First-principles data

B1 BaO | vdW-DF2 | calculated energy gap: 2.39 eV; vs lab value: band gap 3.98 eV (NaCl structure, 2 K, direct, at X)
Sr3Al in P4/mmm | r2SCAN meta-GGA | bulk resistivity at room temperature: 32.3 μΩ cm
ScPd2Ga in P4/mmm | HSE06 hybrid DFT | E_form: -0.94 eV atom⁻¹
BaLaAuTe3 in P2_1/m | HSE06 hybrid DFT | calculated energy gap: 0.98 eV
SrMg2InAl in I4mm | PET-OMAD-S (machine-learned potential) | Hill-averaged shear modulus GH: 14.66 GPa | Young's modulus (Voigt–Reuss–Hill average): 38.91 GPa | elastic stiffness constant C11: 41.99 GPa | elastic stiffness constant C12: 37.67 GPa | elastic stiffness constant C13: 28.20 GPa | elastic stiffness constant C33: 68.82 GPa
Ni2SiO4 spinel, +1.6% biaxial strain in the (110) plane | Hartree-Fock (remark: without LO-TO splitting) | highest-frequency Γ mode without LO–TO splitting: 889 cm-1; vs lab value: unstrained Ni2SiO4 (spinel, Fd-3m): highest zone-centre phonon 849 cm⁻¹ (Raman)
InAlPAs in Pmm2, -1.2% biaxial strain in the (010) plane | HSE06 hybrid DFT | calculated minimum direct energy gap: 1.879 eV
AlMo7 in P4/mmm | HSE06 hybrid DFT (remark: without LO-TO splitting) | highest-frequency Γ mode without LO–TO splitting: 328 cm-1
CsAlSeS in Ama2 | DFT (PBEsol) | average high-frequency dielectric constant: 3.540 | zero-frequency electronic refractive index (directional average): 1.881
SrPdCuGe2 in I-4m2 | HSE06 hybrid DFT | lowest ω_opt(Γ) (< 0 if imaginary): 46.74 cm-1
CaHfF6 in C2/m | DFT (PBEsol) (remark: without LO-TO splitting) | highest-frequency Γ mode without LO–TO splitting: 631 cm-1
Y3Ni2Cu in P4/mmm | PBEsol+DMFT | largest paramagnetic-state d-shell local moment at long times: 0.064 Bohr magnetons | max. instantaneous d moment: 1.009 Bohr magnetons | QP mass enhancement: 1.123
In2Ga4AlP7 in Imm2, +2% uniaxial strain along [100], other dimensions held | DFT (PBEsol) | energy relative to the unstrained structure: 3.812 meV/atom | uniaxial stress σ (positive in tension): 2.783 GPa
Li4CuNBrCl in Imm2 | evGW@r2SCAN | calculated energy gap: 2.74 eV
ZrTi2S5Se in P3m1 | HSE06+D3(BJ) (remark: without LO-TO splitting) | highest-frequency Γ mode without LO–TO splitting: 405 cm-1
InGa6P5As2 in R3m | DFT (PBEsol) | compression modulus: 76 GPa
LiAgB2S4 in I-4 | DFT-LDA | mixing energy relative to LiBS2 and AgBS2 in the I-42d structure: -2.914 meV/atom
BaPtSeO6 in P312 | HSE06 hybrid DFT | calculated energy gap: 3.84 eV
NbTaAl6 in P4/mmm | MS-PBEl | E_form: -0.38 eV atom⁻¹
Ti3Co2PtGe3 in R32 | r2SCAN meta-GGA | E_form: -0.60 eV atom⁻¹
ZrHgTe2 in R-3m, on the lattice of ZrHgSe2 | DFT (PBEsol) | density of electronic states g(E) within roughly 0.2 eV on either side of the Fermi level: 0.323 states/eV per atom | mean Fermi velocity ⟨vF⟩: 5.856 10⁵ m/s
In3PAs2 in P3m1 | r2SCAN meta-GGA (remark: without LO-TO splitting) | highest-frequency Γ mode without LO–TO splitting: 310 cm-1
CoPt2Pd in P4/mmm | DFT-LDA | total magnetic moment per atom: 0.68 μB/atom
Mg2PbSnSe4 in P2/m | r2SCAN meta-GGA | cell volume per atom: 24.6 Å3/atom
ordered Al0.5Ga0.5O in Cc | vdW-DF2 | calculated energy gap: 2.10 eV
Ca4MgTe5 in Immm, -1% biaxial strain in the (001) plane | DFT (PBEsol) (remark: without LO-TO splitting) | highest-frequency Γ mode without LO–TO splitting: 215 cm-1
CaFe2I6 in C2/m, on the lattice of PbFe2I6 | r2SCAN+rVV10 | lowest ω_opt(Γ) (< 0 if imaginary): 37.64 cm-1
Ta2VCrCo2 in C2/m | DFT (PBEsol) | density of electronic states g(E) within roughly 0.2 eV on either side of the Fermi level: 1.391 states/eV per atom | Hill-averaged shear modulus GH: 105.7 GPa | Young's modulus (Voigt–Reuss–Hill average): 278.5 GPa | νH: 0.317 | polycrystalline longitudinal sound velocity: 5.655 km s⁻¹ | vt (polycrystal): 2.927 km s⁻¹
ZrTaSi2 in Pmc21 | DFT-LDA | E_form: -0.73 eV atom⁻¹
Ta2NbGa2 in P4/mbm | DFT (PBEsol) | elastic stiffness constant C33: 293.7 GPa | elastic stiffness constant C44: 145.0 GPa | νH: 0.254 | polycrystalline longitudinal sound velocity: 5.349 km s⁻¹ | vt (polycrystal): 3.072 km s⁻¹ | θD^el: 400.8 K
K2SnMg2Te4 in C2/m | DFT (PBEsol) | E_form: -0.80 eV atom⁻¹
VWMoSi6 in Fmm2 | HSE06 hybrid DFT | density of electronic states g(E) within roughly 0.2 eV on either side of the Fermi level: 0.271 states/eV per atom